Computed values

When stannite Cu2HgSnSe4 in I-42m (+1.2% biaxial strain in the (001) plane) is calculated with r2SCAN, the cell volume per atom is 25 Å³ per atom. As measured, unstrained Cu2HgSnSe4 (I-42m) has a volume of 24.25 Å³/atom (diffraction).
We ran LDA on Li2BaSiSTeSe2 in Cm and found that its cell volume per atom is 24 Å³ per atom.
When WGaCl<sub>6</sub> in F-43m, #216 is calculated with PBEsol, the cell volume per atom is 26 Å³ per atom.
When C6H8B2O4 in P-1 (-1.2% biaxial strain in the (010) plane) is calculated with rVV10, the cell volume per atom is 9 Å³ per atom. In experiments on unstrained C6H8B2O4 (P-1), the volume is 9.30 Å³/atom (293 K, diffraction).
When AsOFCl<sub>2</sub> in P2<sub>1</sub>/c, #14 (at a pressure of 4 GPa) is calculated with PET-OMat-S+D3(BJ) (machine-learned potential), the cell volume per atom is 19 Å³ per atom.
We ran r2SCAN+D3(BJ) on TiW3S4Se4 in P3m1 and found that its cell volume per atom is 20 Å³ per atom.
When ScNiBi<sub>2</sub> in P4/nmm, #129 (at a pressure of 1.5 GPa) is calculated with r2SCAN, the cell volume per atom is 22 Å³ per atom.
We ran PBEsol on Sr<sub>2</sub>LuIn<sub>3</sub>O<sub>8</sub> in R-3m, #166 and found that its cell volume per atom is 15 Å³ per atom.
When LaAuSe<sub>2</sub> in Pnnm, #58 is calculated with r2SCAN, the cell volume per atom is 29 Å³ per atom.
We ran PBEsol on Ni<sub>8</sub>AuInSn<sub>2</sub> in P3m1, #156 (at a pressure of 16 GPa) and found that its cell volume per atom is 12 Å³ per atom.
We ran HSE06+D3 on C<sub>5</sub>H<sub>10</sub>N<sub>10</sub>O<sub>2</sub> in P-1, #2 (at a pressure of 1 GPa) and found that its cell volume per atom is 10 Å³ per atom. Experiment gives C5H10N10O2 (P-1) at ambient pressure a volume of 10.41 Å³/atom (100 K, diffraction).
We ran PET-OMat-S (machine-learned potential) on Ni<sub>3</sub>AuCu<sub>2</sub> in P6/mmm, #191 and found that its cell volume per atom is 14 Å³ per atom.
We ran r2SCAN on La<sub>2</sub>Pt in R-3m, #166 (remark: doubtful: it relaxed to a cell whose proportions differ from the given one's by over 8%) and found that its cell volume per atom is 34 Å³ per atom.
We ran CHGNet 0.3.0+D3(BJ) (machine-learned potential) on C<sub>2</sub>H<sub>5</sub>N<sub>7</sub>O<sub>4</sub> in P2<sub>1</sub>/c, #14 (remark: doubtful: it relaxed to a cell whose proportions differ from the given one's by over 8%) and found that its cell volume per atom is 9 Å³ per atom. When it is measured, the volume is 9.37 Å³/atom (153 K, diffraction).
We ran SevenNet-0 (machine-learned potential) on Pb<sub>6</sub>CdSnS<sub>8</sub> in P2/m, #10 and found that its cell volume per atom is 26 Å³ per atom.
When Pt<sub>2</sub>ZnGe<sub>2</sub> in P-3m1, #164 (at a pressure of 2 GPa) is calculated with HSE03, the cell volume per atom is 17 Å³ per atom.